At the r2SCAN level, orthorhombic Zr4InBi in Cmmm, No. 65 (+2% (100) biaxial strain) shows a density of states within about 0.2 eV of the Fermi level of 0.618 states/eV per atom, an energy relative to the unstrained cell of 9.888 meV/atom and a mean in-plane stress, positive in tension of 3.293 GPa.
Experimentally, unstrained AgSbS2 (miargyrite, monoclinic, Cc) has a band gap of 1.72 eV (powder, diffuse reflectance spectroscopy). According to HSE06, AgSbS2 in Pnma (+0.5% biaxial strain in the (010) plane) has a calculated smallest direct gap of 1.979 eV, a hole mass (harmonic mean over directions) of 1.398 m_e, an energy relative to the unstrained cell of 0.175 meV/atom and a mean in-plane stress, positive in tension of 0.305 GPa.
At the r2SCAN-L level, monoclinic CaMg5Se6 in C2/m, No. 12 shows a mean electron effective mass of 0.37 m_e.
According to PBEsol, hexagonal La3Rh2NiSn3 in P-62m, No. 189 has a bulk modulus of 101 GPa.
At the HSE06 level, Au2Al2SeS3 in C2 shows a formation energy of -0.69 eV/atom.
At the PET-OMat-S (machine-learned potential) level, monoclinic Co2PdPt2 in C2/m, No. 12 (remark: without LO-TO splitting) shows a highest zone-center phonon frequency of 218 cm-1.
At the HSE06 level, Ga2CS in P-4m2 (on the lattice of Al2CS) shows a mean electron effective mass of 0.26 m_e.
According to rev-vdW-DF2, rhombohedral Bi2Sb2STe5 in R3m, No. 160 has a volume of 32.1 Å³/atom.
At the HSE06 level, monoclinic Ti2NbSiGe5 in C2, No. 5 shows a calculated band gap of 0.00 eV.
At the PBEsol level, tetragonal Hf6Ga2C in P4/mmm, No. 123 shows a density of states within about 0.2 eV of the Fermi level of 0.751 states/eV per atom.
According to LDA, CrPt4Ni3 in I4/mmm (-2.4% uniaxial strain along [001]) (remark: doubtful) has a volume of 12.5 Å³/atom.
At the PBEsol level, rhombohedral PdAuSn6 in R-3, No. 148 shows a density of states within about 0.2 eV of the Fermi level of 0.424 states/eV per atom.
At the PBEsol level, Mg2Sc2Mn in I4/mmm shows a net magnetic moment of 0.17 μB/atom.
At the rev-vdW-DF2 level, trigonal NbW2S2Se4 in P3m1, No. 156 shows a density of states within about 0.2 eV of the Fermi level of 0.382 states/eV per atom.
According to PBEsol, hexagonal La6InGa in P-6m2, No. 187 (under 3 GPa) has a volume of 27.8 Å³/atom.
At the PBEsol level, monoclinic FeCo2Ge4 in C2/m, No. 12 (+1.6% (001) biaxial strain) shows a lattice constant a of 12.31 Å, a lattice constant b of 3.049 Å, a lattice constant c of 5.944 Å, a density of 7.607 g/cm³, a mean distance to the nearest neighbour of 2.296 Å and a shortest distance from Ge to its first shell of neighbours of 2.254 Å.
At the PBEsol+D3(BJ) level, trigonal BaBiPO6 in P312, No. 149 shows a formation energy of -1.89 eV/atom.
At the PBEsol+DMFT level, NbPt4SSe9 in P3m1 shows a largest lasting moment of a d shell in the paramagnet of 0.334 μB, a largest instantaneous moment of a d shell of 1.720 μB and a mass enhancement of the quasiparticles of 1.187.
At the MACE-MPA-0 (machine-learned potential) level, Mn2Fe3Sn3 in Pmmm shows a formation energy of 0.17 eV/atom.
At the r2SCAN level, orthorhombic PtCo5Al6 in Cmmm, No. 65 shows a density of states within about 0.4 eV of the Fermi level of 0.378 states/eV per atom, a spin polarisation near the Fermi level of 39.03 % and a largest spin moment on one atom of 0.735 μB.
At the HSE06 level, tetragonal Sc2FeAl4Sn2 in I4/mmm, No. 139 shows a density of states within about 0.2 eV of the Fermi level of 0.232 states/eV per atom, a shear modulus (Hill average) of 46.81 GPa, a Young's modulus (Hill average) of 119.9 GPa, an elastic constant C11 of 185.3 GPa, an elastic constant C12 of 43.38 GPa and an elastic constant C13 of 46.09 GPa.
At the PBEsol level, ScFeO3 in R-3c shows a density of 5.256 g/cm³, a mean distance to the nearest neighbour of 1.922 Å, a lattice constant a of 5.207 Å, a lattice constant c of 12.01 Å and a mean distance from the Sc site to its 9 nearest neighbours of 2.387 Å.
At the r2SCAN level, cubic potassium antimony hexafluoride in Fm-3m, No. 225 (+1.5% [001] uniaxial strain, lateral dimensions fixed) shows an energy relative to the unstrained cell of 0.211 meV/atom and a uniaxial stress, positive in tension of 0.621 GPa.
According to r2SCAN, La2MnZnAs2S2 in P-4m2 (+1% biaxial strain in the (100) plane) has a net magnetic moment of 0.00 μB/atom.